La3MnGaS7 (P63): theory against experiment

Volume. Calculations give 23.07 Å³/atom with r2SCAN. Experiment gives 22.68 Å³/atom (diffraction).